Computed values

At the HSE06 level, Hf2SnSb3 (space group P-4m2) (+2.25% biaxial strain in the (100) plane, other dimensions held) shows a near-Fermi-level density of states (DOS, window half-width ≈ 0.2 eV) of 0.348 states/eV per atom, a ΔE vs. the undeformed cell of 15.73 meV atom⁻¹ and an average of the two in-plane principal stresses (tension taken as positive) of 4.482 GPa. According to r2SCAN, WCoIrRh (space group I-4m2) has a V/N of 13.7 A^3/atom. At the r2SCAN level, Cd4HgO5 (space group I4/m) shows a V/N of 13.3 A^3/atom. According to MACE-MPA-0 (machine-learned potential), TaTi2N3 (space group P63mc) has an elastic stiffness constant C44 of 64.74 GPa, a Poisson's ratio from the Hill-averaged bulk and shear moduli of 0.387, an isotropic aggregate V_P of 6.397 km/s, a transverse wave speed c_T in a polycrystalline solid of 2.749 km/s and a θ_D from the mean sound velocity of 403.2 K. According to MN15, BaPb3O4 (space group I4mm) has a computed smallest direct gap of 4.551 eV. According to LDA, GeSi3 (space group Cmcm) (-0.75% biaxial strain in the (001) plane) has a ΔE vs. the undeformed cell of 1.473 meV atom⁻¹ and an average of the two in-plane principal stresses (tension taken as positive) of -1.542 GPa. At the r2SCAN level, Ga3AlN2As2 (space group P3m1) shows an a-axis length of 3.556 angstrom, a lattice parameter c of 11.97 angstrom, a density ρ of 5.244 g/cm^3 and a mean nearest-neighbor separation of 2.089 angstrom. At the rMS-RPBEl level, CaMgSi (calcium magnesium silicide) (space group P63mc) (remark: doubtful: it includes the strain energy of another functional's geometry) shows a ΔH_f of -0.32 eV/atom. At the PBEsol level, InGa4AlSb6 (space group P3m1) (-3% uniaxial strain along [11-20]) shows a V/N of 29.2 A^3/atom. According to HSE06, BaAuSn (space group P-6m2) has a bulk elastic modulus of 41 GPa. At the mBJ level, Cs3KAu4 (space group Pm-3m) shows a computed electronic band gap of 2.19 eV. At the r2SCAN level, BaMgAg2Si (space group I-4m2) (on the lattice of BaMgAg2Al) (remark: without LO-TO splitting) shows a top zone-centre optical mode of 211 1/cm. According to PBE0, delafossite copper indium oxide (space group R-3m) (remark: without LO-TO splitting) has a top zone-centre optical mode of 678 1/cm. In experiments on it, the highest zone-centre phonon is 678 cm⁻¹ (3-layer polytype, powder, Raman). At the HSE06+D3(BJ) level, ZrTiSnS6 (space group P3m1) (+2% uniaxial strain along [11-20], other dimensions held) (remark: without LO-TO splitting) shows a top zone-centre optical mode of 386 1/cm. At the vdW-DF2 level, PbHg2SeTe2 (space group P3m1) shows a computed electronic band gap of 0.00 eV. According to PBEsol, HfTi2Cu3 (space group P-3m1) has an elastic stiffness constant C13 of 119.9 GPa, an elastic stiffness constant C33 of 197.2 GPa, an elastic stiffness constant C44 of 29.64 GPa, a largest single-site spin moment (m_max) of 0.704 μB, a Poisson's ratio from the Hill-averaged bulk and shear moduli of 0.392 and an isotropic aggregate V_P of 4.613 km/s. At the r2SCAN level, BaTiP2S8 (space group P-3) (+4.5% biaxial strain in the (0001) plane) shows a V/N of 23.6 A^3/atom. According to r2SCAN, Ga2AlN3 (space group I-4m2) (-2.25% biaxial strain in the (110) plane) has an a-axis length of 3.158 angstrom, a lattice parameter c of 13.05 angstrom, a density ρ of 5.325 g/cm^3, a mean nearest-neighbor separation of 1.907 angstrom, a shortest bond length from Al to its first coordination sphere of 1.881 angstrom and a longest Al bond length in the first coordination shell of 1.881 angstrom. At the PBEsol level, zinc-blende BP (space group F-43m) (-3% biaxial strain in the (110) plane, other dimensions held) shows a computed electronic band gap of 0.63 eV. In the lab, unstrained BP (F-43m) shows a band gap of 2.0 eV (300 K). According to r2SCAN+SOC, NiPt5Cu4Ga2 (space group C2/m) (at 12 GPa) has a near-Fermi-level density of states (DOS, window half-width ≈ 0.4 eV) of 0.387 states/eV per atom. According to r2SCAN, SnGe7 (space group I-42m) has a ΔH_f of 0.02 eV/atom. At the SevenNet-0 (machine-learned potential) level, Zr6Cr3Ir2Au (space group Cmmm) shows a bulk elastic modulus of 193 GPa. At the PBEsol on HSE06 bands+SOC level, RbBeAs (space group P-6m2) shows a directionally averaged electron mobility at 300 K of 197.4 cm² V⁻¹ s⁻¹, an electron mobility (⊥ c, 300 K) of 190.7 cm² V⁻¹ s⁻¹, a μ_e along c at 300 K of 210.6 cm² V⁻¹ s⁻¹, a hole mobility at 300 K averaged over x, y and z of 52.37 cm² V⁻¹ s⁻¹, a μ_h (⊥ c, 300 K) of 77.09 cm² V⁻¹ s⁻¹ and a mobility of holes in the c direction at 300 K of 2.910 cm² V⁻¹ s⁻¹. At the r2SCAN+D3(BJ) level, Zr2SnSe6 (space group P-3m1) shows a ΔH_f of -1.20 eV/atom.